* CoFe [Cmmm]: DFT (LDA) total magnetic moment per atom 2.0 μB per atom; vs lab value: CoFe (ordered CsCl type, Pm-3m): saturation moment per atom 2.5 μB (298 K, atomically ordered, approximate value)
* cubic VFeP [F-43m]: PET-OMat-S (machine-learned potential) wavenumber of the lowest-lying optical phonon at the Brillouin zone centre (negative if imaginary) 312.9 1/cm
* tetragonal Ti2CrMoAl12 [P4/mmm]: DFT (PBEsol) mean atomic volume 15 Å³/atom
* tetragonal HfZrO4 (HZO) [P-4m2], -1.5% biaxial strain parallel to (001): MACE-MPA-0 (machine-learned potential) wavenumber of the lowest-lying optical phonon at the Brillouin zone centre (negative if imaginary) 72.55 1/cm
* Ag2ZnPbS4 [I-42m], +2.4% biaxial strain in the (100) plane: SevenNet-l3i5 (machine-learned potential) E(ε) − E(0) 3.267 meV atom⁻¹, ⟨σ∥⟩ (tension positive) 0.902 GPa
* PtReS4 [P2/m]: rev-vdW-DF2 mean atomic volume 18 Å³/atom
* orthorhombic SrGe6N8 [Imm2]: DFT (r2SCAN) mean atomic volume 14 Å³/atom
* zinc-blende GaN [F-43m], +1.6% biaxial strain in the (001) plane: DFT (PBEsol) E(ε) − E(0) 4.436 meV atom⁻¹, ⟨σ∥⟩ (tension positive) 3.920 GPa
* tetragonal MgLaTiO4 [I4mm]: SevenNet-0 (machine-learned potential) wavenumber of the lowest-lying optical phonon at the Brillouin zone centre (negative if imaginary) -279.9 1/cm
* trigonal HfNbP2 [P-3m1], P-3m1-type order, 10% pairs of dissimilar atoms: PET-MAD-S 1.6 (machine-learned potential) energy relative to the ordered P-6m2 structure 14.88 meV atom⁻¹
* trigonal TiSi3O8 [P3m1], +4.5% biaxial strain parallel to (10-10): DFT (r2SCAN) (remark: doubtful) E(ε) − E(0) 45.66 meV atom⁻¹
* rhombohedral ScB3N4 [R3m], at 3 GPa: DFT (PBE) lattice parameter a 2.726 Å, c-axis length 28.38 Å, theoretical density 3.638 g/cc, mean nearest-neighbour (NN) spacing 1.615 Å, mean bond length between the Sc site and its 4 nearest neighbours 1.992 Å
* Li2CuBi [Fm-3m], at 8 GPa: DFT (PBEsol) (remark: without LO-TO splitting) highest optical phonon frequency at Γ 391 1/cm
* tetragonal Cs2Rb2Cl3Br [P4mm]: B3LYP calculated min. direct gap 6.162 eV
* rhombohedral Mo3Cr3Si2 [R32], -3% axial strain in the [0001] direction: CHGNet 0.3.0 (machine-learned potential) E(ε) − E(0) 6.211 meV atom⁻¹, uniaxial normal stress (compression negative) -4.490 GPa
* greenockite (cadmium sulphide), shear strain of +2.25% between the [11-20] and [0001] directions: MACE-MPA-0+D3(BJ) (machine-learned potential) E(ε) − E(0) 0.404 meV atom⁻¹, σ_shear 0.229 GPa
* orthorhombic SnGeSi2O8 [Imm2]: HSE06@PBE calculated bandgap 4.5 eV
* hexagonal CaMnN2 [P63/mmc], collinear AFM, moments changing sign from one (10-10) plane to the next: DFT (PBE) theoretical density 4.707 g/cc, mean nearest-neighbour (NN) spacing 2.139 Å
* chalcopyrite CuGaSe2 [I-42d]: revPBE+D3(BJ) (remark: without LO-TO splitting) highest optical phonon frequency at Γ 250 1/cm; vs lab value: highest zone-centre phonon 257 cm⁻¹ (polarised infrared reflectivity)
* hcp Pd [P63/mmc]: DFT (PBE) mean atomic volume 15 Å³/atom; vs lab value: Pd (Fm-3m): volume 14.75 Å³/atom (diffraction)
* In3GaSe3S [P3m1]: PET-OMat-S+D3(BJ) (machine-learned potential) c44 10.81 GPa
* HfZrTi2Si4 [Pm]: DFT (PBE) electronic density of states near the Fermi level (within about 0.2 eV) 0.283 states/eV per atom
* trigonal PdPt2 [P-3m1]: DFT (PBEsol) enthalpy of formation 0.0 eV/atom
* orthorhombic NbOTe [Cmmm]: DFT (PBE) enthalpy of formation -1.2 eV/atom
* MgZn4O5 [Cm], -2.4% biaxial strain in the (100) plane: rigid-ion Morse (force field) mean atomic volume 12 Å³/atom
* trigonal In4Al2As3Sb3 [P3m1]: DFT (PBEsol) B0 52 GPa
* trigonal RuRh2Co3 [P3m1]: MACE-MPA-0 (machine-learned potential) c44 91.58 GPa, Poisson's ratio from the Hill-averaged bulk and shear moduli 0.289, longitudinal wave velocity of the polycrystalline aggregate 6.128 km s⁻¹, transverse wave speed cT in a polycrystalline solid 3.336 km s⁻¹, Debye temperature ΘD from the average sound velocity 474.3 K
* vacancy-ordered double perovskite cesium hexaiodostannate, +1.5% biaxial strain in (001), no Poisson relaxation: DFT (PBEsol) (remark: without LO-TO splitting) highest optical phonon frequency at Γ 157 1/cm
* monoclinic SnSi4C2Ge3 [Cm], -2% axial strain in the [001] direction: DFT (PBE) maximum distance from Sn to its first-shell neighbors 2.246 Å, mean transverse strain ε_trans 0.400 %
* tetragonal HfSiO4 (hafnium silicate) [P-4m2]: DFT (PBEsol) (remark: doubtful) mean nearest-neighbour (NN) spacing 1.871 Å, mean bond length between the Si site and its 4 nearest neighbours 1.812 Å
* hexagonal W2TaSnS8 [P-6m2]: r²SCAN+rVV10 electronic density of states near the Fermi level (within about 0.4 eV) 0.212 states/eV per atom
* cubic Cs2YAgF6 [Fm-3m]: DFT (r2SCAN) (remark: without LO-TO splitting) highest optical phonon frequency at Γ 495 1/cm